Volume: calculated and measured

BaCe(CO3)2F (R-3m): calculated: r²SCAN+rVV10 12.66 Å³/atom; r²SCAN+U 12.91 Å³/atom | lab: 12.98 Å³/atom (diffraction)
beta-Li5AlO4: calculated: GGA-PBEsol 9.25 Å³/atom; rigid-ion Morse (force field) 9.322 Å³/atom; GGA-PBE 9.51 Å³/atom; r²SCAN 9.2 Å³/atom; PET-MAD-S 1.6+D3(BJ) (machine-learned potential) 8.994 Å³/atom; HSE 9.19 Å³/atom | lab: 9.36 Å³/atom (diffraction); 9.35 Å³/atom (diffraction)
orthorhombic MoF6: calculated: r²SCAN+rVV10 13.38 Å³/atom; r²SCAN+U+rVV10 13.4 Å³/atom; PET-OMat-S+D3(BJ) (machine-learned potential) 14.89 Å³/atom; rev-vdW-DF2 14.63 Å³/atom | lab: 14.21 Å³/atom (diffraction); 14.16 Å³/atom (diffraction)
Tl2Au4S3 (Pmmn): calculated: r²SCAN 24.62 Å³/atom; HSE 25.71 Å³/atom | lab: 23.30 Å³/atom (diffraction)
C22H12Cl2 (P21/c): calculated: r²SCAN+rVV10 10.13 Å³/atom | lab: 10.46 Å³/atom (293 K, diffraction); 10.48 Å³/atom (110 K, diffraction)
CsMgAsO4·6H2O (F-43m): calculated: r²SCAN+rVV10 10.37 Å³/atom; r²SCAN 10.52 Å³/atom | lab: 10.49 Å³/atom (293 K, diffraction)
LiTlNd2Mo4O16 (C2/c): calculated: r²SCAN 14.12 Å³/atom | lab: 14.03 Å³/atom (diffraction)
Tl3FeCl5 (I4/mcm): calculated: r²SCAN 28.42 Å³/atom; r²SCAN+U 28.67 Å³/atom; GGA-PBE 30.34 Å³/atom | lab: 28.89 Å³/atom (diffraction)